Computed values

NiAu3Nb (space group C2/c); N12; electronic density of states near the Fermi level (within about 0.2 eV) 0.540 states/eV per atom
SrZrTeO6 (space group P312), at 6 GPa; PBEsol; CBM effective mass 0.54 m_e
ZnGeF6 (space group P-31c); SCAN (remark: doubtful); m_h* (harmonic average over directions) 5.393 m_e
MoCsSeO6 (space group P312), lattice parameters set to CsMoTeO6 values; HSE06; calculated band gap E_g 0.00 eV
IrNbSi (space group F-43m); LDA (remark: without LO-TO splitting); highest Γ-point phonon frequency 292 cm⁻¹
AgPdHf (space group I4mm), -0.5% axial strain in the [110] direction; r2SCAN; atomic volume 17.5 A^3/atom
C6H6N4O2 (space group P-1), (001) biaxial strain, ε = -1.5%; r²SCAN+D3(BJ); atomic volume 8.9 A^3/atom [expt.: unstrained C6H6N4O2 (P-1): volume = 9.31 Å³/atom (153 K, diffraction)]
C20H8S2 (space group P21/c), external pressure of 3 GPa; PET-OMAD-S+D3(BJ) (machine-learned potential) (remark: doubtful: it relaxed to a cell whose proportions differ from the given one's by over 8%); atomic volume 8.8 A^3/atom [expt.: C20H8S2 (P21/c) at ambient pressure: volume = 10.75 Å³/atom (173 K, diffraction)]
Ga3Se2S (space group P3m1), at 3 GPa; r²SCAN+D3(BJ); Voigt–Reuss–Hill shear modulus 30.76 GPa; polycrystalline Young's modulus (Hill) 78.02 GPa; c11 130.7 GPa; c12 40.39 GPa; c13 27.60 GPa
C8H4Sb2 (space group P21/c); rVV10; E_f 0.39 eV per atom
Bi3Sb2Se2 (space group C2/m); r2SCAN; ρ 7.527 g/cc; nearest-neighbor distance averaged over all atoms 2.896 Å; cell length a 14.90 Å; b-axis lattice constant 4.332 Å; lattice constant c 7.473 Å; ∠(a, c) of the conventional cell 109.8 deg
SnZnCu2S3Se (space group Cc), (001) biaxial strain, ε = +3%; HSE06; electronic density of states near the Fermi level (within about 0.4 eV) 0.133 states/eV per atom